DFT results

At the Boltzmann equation in r2SCAN+rVV10 level, monoclinic Ba₅CrN₅ in C2/m shows a proportion of κL due to wave-like phonon tunnelling at 300 K (Boltzmann equation, r2SCAN) of 6.69 %, a max/min LTC anisotropy at 300 K (DFT-r2SCAN + BTE) of 2.87, a lowest principal lattice thermal conductivity at 300 K from the phonon Boltzmann equation with r2SCAN force constants of 1.26 W/mK, a ⟨Γ/ω⟩ (phonon BTE, r2SCAN, 300 K) of 2.69 % and an average κ_lat (r2SCAN+vdW, 300 K) of 2.74 W/mK.

According to DFT (r2SCAN), orthorhombic NdSb₂ in Cmce has a phonon-limited resistivity at 300 K along the most conductive direction (r2SCAN) of 23.52 uOhm cm.

At the r2SCAN+rVV10 level, RbCaBrCl2 in P4mm shows a formation energy from the elements of -2.48 eV/atom.

According to r2SCAN, with independent particles, tetragonal MnPd₆Tl in I4mm has a film extinction coefficient at 365 nm of 2.72 and a Re(ñ) of the film at 365 nm of 1.87.

According to isotropic Eliashberg theory in r2SCAN, cubic Pd₃CdH in Pm3̄m has a superconducting Tc within the isotropic approximation to Eliashberg theory of 1.8 K.

At the HSE06, with r2SCAN's spin-orbit correction level, Hg3ZnS4 in P-43m shows a theoretical absorber energy bandgap (Eg) in the photodiode of 1.01 eV.

According to DFT (r2SCAN), tetragonal Sc₂O in I4₁/amd has a width of the spectral range with hyperbolic behavior of 0.00 eV, a CIELAB chroma C*ab of 5, a CIELAB lightness of 74, an a* value of -3, a b* of 3 and a smallest eigenvalue of the plasma frequency tensor of 2.32 eV.

At the DFT (r2SCAN) level, Cr4SiSe8 in F-43m shows a formation energy from the elements of -0.73 eV/atom.

At the hybrid DFT (HSE06) level, orthorhombic Na₃AlP₂ in Ibam shows a formation energy from the elements of -0.60 eV/atom.

According to DFT (r2SCAN), hexagonal LaRhSn in P6̄2m has a K0 of 100 GPa.

According to DFT (r2SCAN), L21 Fe₂TiAl has a formation energy from the elements of -0.26 eV/atom.

According to DFT (r2SCAN), a (113) slab of orthorhombic TaNbCu₂Al₂ in Amm2 has an E_surf of 2.47 J m⁻².

According to DFT (r2SCAN), monoclinic InCrCl₆ in C2 has a maximum magnetic moment on an individual atom of 2.70 μ_B, a magnetisation μ0M of 0.00 T and an energy by which FM order is favored over the best competing order of -2 meV per magnetic atom.

At the DFT (r2SCAN) level, tetragonal ZrFe₄Al₈ in I4/mmm shows a total magnetic moment per atom of 0.49 μ_B/atom.

At the DFT (r2SCAN) level, a (101) slab of orthorhombic Pd₆Si in Cmcm shows an E_surf of 1.59 J m⁻².

According to hybrid DFT (HSE06), orthorhombic Zr₃Sn₇O₂₀ in Cmmm has a theoretical Eg (direct) of 4.01 eV and a bandgap calculated with spin–orbit coupling (SOC) of 4.02 eV.

According to DFT (r2SCAN), a (201) slab of orthorhombic Sc₄Te₃ in Cmmm has an E_surf of 0.35 J m⁻².

At the Boltzmann equation in r2SCAN level, orthorhombic Mg₃WN₄ in Pmn2₁ shows a proportion of κL due to wave-like phonon tunnelling at 300 K (Boltzmann equation, r2SCAN) of 0.62 %, a max/min LTC anisotropy at 300 K (DFT-r2SCAN + BTE) of 1.29, a lowest principal lattice thermal conductivity at 300 K from the phonon Boltzmann equation with r2SCAN force constants of 31.36 W/mK, a ⟨Γ/ω⟩ (phonon BTE, r2SCAN, 300 K) of 0.65 % and a κl,avg at T = 300 K (r²SCAN) of 36.8 W/mK.

According to r2SCAN+rVV10, zinc-blende ZnTe (temperature: 300) has a κL along c at 300 K (r2SCAN-BTE) of 20.56 W/mK and a κL enhancement of the isotopically pure crystal over natural abundance at 300 K in r2SCAN with van der Waals interactions of 4.6 %. In experiments on it, the thermal conductivity is 18 W/(m K) (300 K).

At the r2SCAN+U level, monoclinic SrCaCu(PO₄)₂ in Cm shows a formation energy from the elements of -2.76 eV/atom.

At the DFT (r2SCAN) level, rhombohedral Tm₂RuZn₃ in R3̄m shows a volumetric mass density of 10.05 g/cm³, an energy above the lowest-energy combination of other phases of -2 meV atom⁻¹ and a total density of states (TDOS) at EF of 0.48 per eV per atom.

At the DFT (PBEsol) level, rhombohedral CdAlBiTe in R3m shows a formation energy from the elements of -0.14 eV/atom.

According to DFT (r2SCAN), hexagonal CeMgAg in P6̄2m has a rigidity modulus of 17 GPa and an elastic modulus of 46 GPa.

According to DFT (r2SCAN), tetragonal HfMoN in P4/nmm has a formation energy from the elements of -1.30 eV/atom.

According to DFT (r2SCAN), orthorhombic FePd₅ in Cmmm has an average volume per atom of 14.6 Å3/atom.

At the DFT (r2SCAN) level, orthorhombic BaCeO₃ in Pnma shows a K0 of 120 GPa.

According to r2SCAN+rVV10, orthorhombic Hf₅Sn₂ in Cmcm has a theoretical band gap of 0.00 eV.

According to DFT (r2SCAN), tetragonal ZrTaN in P4/nmm has a volumetric mass density of 10.96 g/cm³, an energy above the lowest-energy combination of other phases of 33 meV atom⁻¹, a cohesive energy (E_coh) of 7.39 eV/atom and a total density of states (TDOS) at EF of 0.47 per eV per atom.

At the r2SCAN, with independent particles level, hexagonal Ta₆Ga₅ in P6₃/mmc shows a film extinction coefficient at 193 nm of 2.35, a Re(ñ) of the film at 193 nm of 2.16 and a layer thickness d (OD = 3, λ = 193 nm) of 44 nm.

At the HSE06 with spin-orbit coupling where it matters, averaged at 300 K level, monoclinic In₃AsP₂ in Cc shows an average hole effective mass (HSE06) of 0.49 m_0.

According to Boltzmann equation in r2SCAN+U, orthorhombic MnVSbO₆ in Pbcn has an off-diagonal share of the phonon thermal conductivity at 300 K in an r2SCAN+U BTE calculation of 7.00 % and a mean fractional phonon linewidth ⟨Γ/ω⟩ at T = 300 K from r²SCAN+U of 1.3 %.

According to Boltzmann equation in PBEsol, cubic TiV₂O₄ in Fd3̄m (temperature: 300) (remark: without scattering by spins) has an average lattice thermal conductivity at 300 K from the Boltzmann transport equation (PBEsol) of 2.24 W/mK, a lattice thermal conductivity along the least conductive direction at 300 K (BTE, PBEsol) of 2.24 W/mK and a ratio of κph in the most conductive direction to that in the least conductive (300 K, Boltzmann equation, PBEsol) of 1.00.